{"formula": "CaMnTc2O6", "sg": "R3", "xc": "r2SCAN meta-GGA", "largest atomic moment [μB]": 4.12, "magnetisation [T]": 0.51, "lead of parallel spins over the best other order [meV per magnetic atom]": -194}
{"formula": "Ba4Bi2Cu2O9", "sg": "Pmmm, orthorhombic", "xc": "r2SCAN meta-GGA", "remark": "the magnetic order is undecided", "largest atomic moment [μB]": 0.20, "magnetisation [T]": 0.00, "size of the spin polarisation at Fermi level [%]": 0.0, "lead of parallel spins over the best other order [meV per magnetic atom]": -2}
{"formula": "BaNdMn2O6", "sg": "P4/mmm", "xc": "r2SCAN meta-GGA", "remark": "4f moments left out", "largest atomic moment [μB]": 2.97, "magnetisation [T]": 0.70, "size of the spin polarisation at Fermi level [%]": 100, "lead of parallel spins over the best other order [meV per magnetic atom]": 22}
{"formula": "AcBiFe2O6", "sg": "R3", "xc": "r2SCAN+rVV10", "largest atomic moment [μB]": 3.78, "magnetisation [T]": 0.00, "lead of parallel spins over the best other order [meV per magnetic atom]": -325}
{"formula": "KMnGa2As", "sg": "P4/nmm, tetragonal", "xc": "DFT (PBE)", "largest atomic moment [μB]": 3.64, "magnetisation [T]": 0.00, "size of the spin polarisation at Fermi level [%]": 0.0, "lead of parallel spins over the best other order [meV per magnetic atom]": -324}
{"formula": "CePt2Al2", "sg": "P4/nmm, tetragonal", "xc": "r2SCAN meta-GGA", "largest atomic moment [μB]": 0.92, "magnetisation [T]": 0.00, "size of the spin polarisation at Fermi level [%]": 0.0, "lead of parallel spins over the best other order [meV per magnetic atom]": -4}
{"formula": "ScIBr", "sg": "I4/m, tetragonal", "xc": "r2SCAN+rVV10", "largest atomic moment [μB]": 0.56, "magnetisation [T]": 0.00, "lead of parallel spins over the best other order [meV per magnetic atom]": -3}
{"formula": "Co4Mn11O24", "sg": "Pmn2_1, orthorhombic", "xc": "r2SCAN+U", "remark": "the magnetic order is undecided", "largest atomic moment [μB]": 4.00, "magnetisation [T]": 0.72, "lead of parallel spins over the best other order [meV per magnetic atom]": -37}
{"formula": "ThMn2P2", "sg": "I4/mmm", "xc": "r2SCAN meta-GGA", "largest atomic moment [μB]": 3.08, "magnetisation [T]": 0.00, "size of the spin polarisation at Fermi level [%]": 0.0, "lead of parallel spins over the best other order [meV per magnetic atom]": -78.4}
{"formula": "MnBi", "sg": "P63/mmc", "xc": "DFT (PBE)", "largest atomic moment [μB]": 3.59, "magnetisation [T]": 0.88, "size of the spin polarisation at Fermi level [%]": 1, "lead of parallel spins over the best other order [meV per magnetic atom]": 82, "expt.": "ordered moment 3.8 μB (NiAs type, powder, for Mn, 293 K, magnetic form factor extrapolated to zero scattering vector, neutron diffraction), saturation magnetisation 0.78 T (permanent magnet material, 4piM)"}
{"formula": "GdPdSb", "sg": "P6_3mc, hexagonal", "xc": "r2SCAN meta-GGA", "largest atomic moment [μB]": 7.07, "magnetisation [T]": 0.00, "size of the spin polarisation at Fermi level [%]": 0.0, "lead of parallel spins over the best other order [meV per magnetic atom]": -3}
{"formula": "KU2O6", "sg": "P4/nmm, tetragonal", "xc": "r2SCAN+U", "remark": "the magnetic order is undecided", "largest atomic moment [μB]": 0.90, "magnetisation [T]": 0.08, "lead of parallel spins over the best other order [meV per magnetic atom]": -0.1}
{"formula": "CaMnZnGe2", "sg": "I-4m2, tetragonal", "xc": "r2SCAN meta-GGA", "largest atomic moment [μB]": 3.71, "magnetisation [T]": 0.46, "size of the spin polarisation at Fermi level [%]": 43, "lead of parallel spins over the best other order [meV per magnetic atom]": 6}
{"formula": "GdO(OH)", "sg": "Pnma, orthorhombic", "xc": "r2SCAN meta-GGA", "largest atomic moment [μB]": 6.88, "magnetisation [T]": 0.00, "lead of parallel spins over the best other order [meV per magnetic atom]": -1}
{"formula": "LuFe2O4", "sg": "R-3m", "xc": "r2SCAN+U", "largest atomic moment [μB]": 3.63, "magnetisation [T]": 0.00, "size of the spin polarisation at Fermi level [%]": 0.0, "lead of parallel spins over the best other order [meV per magnetic atom]": -12, "expt.": "net moment 0.414 μB/atom (a saturated moment, from the magnetisation)"}
{"formula": "Co3Fe2TiO8", "sg": "R-3m, rhombohedral", "xc": "r2SCAN+U", "largest atomic moment [μB]": 3.73, "magnetisation [T]": 0.08, "lead of parallel spins over the best other order [meV per magnetic atom]": -126}